{"compound": "Zr₃SiC", "space_group": "#63", "method": "r2SCAN", "shear modulus [GPa]": 97.2, "elastic modulus (E) [GPa]": 241, "Poisson coefficient": 0.24, "theoretical density [g/cc]": 6.04, "modulus of hydrostatic compression [GPa]": 155, "universal anisotropy index A^U": 0.44}
{"compound": "LiNpTi₂O₈", "space_group": "#12", "method": "r2SCAN", "electron effective mass along a [m_0]": 32}
{"compound": "CaAg₁₂", "space_group": "#139", "method": "r2SCAN", "bulk modulus B [GPa]": 87}
{"compound": "C20H14N2O2", "space_group": "P21/c", "method": "r2SCAN with spin–orbit coupling", "hole-band spin splitting [meV]": 0.00, "valence-band spin-splitting constant [eV Å]": 0.00, "CB spin splitting [meV]": 0.00, "linear spin-splitting coefficient of the conduction band [eV Å]": 0.00}
{"compound": "CaCu₂Sb₂", "space_group": "#129", "method": "r2SCAN", "Bader partial charge averaged over Ca sites [e]": 1.45, "Bader partial charge averaged over Cu sites [e]": -0.15, "Bader partial charge averaged over Sb sites [e]": -0.58}
{"compound": "Na₄AgBr₅", "space_group": "#166", "method": "r2SCAN+rVV10", "Bader partial charge averaged over Na sites [e]": 0.87, "Bader partial charge averaged over Ag sites [e]": 0.53, "Bader partial charge averaged over Br sites [e]": -0.80}
{"compound": "SrIrGa₆", "space_group": "#123", "method": "r2SCAN", "small-sphere absorption in water over the 400–700 nm range [μm²/μm³]": 18, "small-sphere absorption in water over the 700–1350 nm range [μm²/μm³]": 4.8}
{"compound": "C₁₀H₂₄Cl₂GeP₂", "space_group": "#15", "method": "r2SCAN+rVV10", "main component Vzz of the EFG tensor at Cl [×10²¹ V/m²]": 9.58, "asymmetry parameter of the electric field gradient at Cl": 0.05, "Cl quadrupolar coupling constant CQ (absolute value) [MHz]": 18.9, "highest ν_NQR(Cl) [MHz]": 9.46}
{"compound": "Ca₂ZrSi₄O₁₂", "space_group": "#11", "method": "r2SCAN", "electron mass parallel to the b-axis [m_0]": 2.9, "electron effective mass me* at 13° from the (001) normal [m_0]": 2.9, "electron effective mass me* at 13° from a [m_0]": 4.2}
{"compound": "Sr₂Pt₂Sn", "space_group": "#15", "method": "HSE06", "calculated energy band gap [eV]": 0.00}
{"compound": "C2H4CdCl2N4", "space_group": "P21/c", "method": "r2SCAN+rVV10", "energy above the convex hull [meV/atom]": 83, "cohesive energy [eV per atom]": 4.14, "theoretical density [g/cc]": 2.80}
{"compound": "KNa₄Cu₃Cl₁₂", "space_group": "#204", "method": "r2SCAN", "nearest-neighbour Cu–Cl distance [Å]": 2.25, "nearest-neighbour Na–Cl distance [Å]": 2.75, "nearest-neighbour K–Cl distance [Å]": 3.65}
{"compound": "MgTe", "space_group": "#129", "method": "HSE06", "calculated min. direct gap [eV]": 2.58, "calculated SOC-corrected band gap [eV]": 2.38, "calculated minimum direct band gap with spin-orbit coupling [eV]": 2.38, "measured": "MgTe (F-43m): band gap = 3.6 eV; MgTe (phase not stated): band gap = 3.49 eV"}
{"compound": "Rh₂HfIn", "space_group": "#123", "method": "r2SCAN", "calculated SOC-corrected band gap [eV]": 0.00}
{"compound": "MnPd₂Cu", "space_group": "#139", "method": "r2SCAN", "interband part of Im ε(ω) at a photon energy of 0.5 eV": 51, "interband part of Im ε(ω) at a photon energy of 0.75 eV": 22, "interband part of Im ε(ω) at a photon energy of 1 eV": 13, "interband part of Im ε(ω) at a photon energy of 1.25 eV": 18, "interband part of Im ε(ω) at a photon energy of 1.5 eV": 22, "interband part of Im ε(ω) at a photon energy of 2 eV": 32}
{"compound": "Ni₇Au", "space_group": "#225", "method": "r2SCAN", "absolute value of the spin moment μS at the Ni site (SOC included) [Bohr magnetons]": 0.79, "total spin mag. moment incl. SO coupling [μB per formula unit]": 5.20}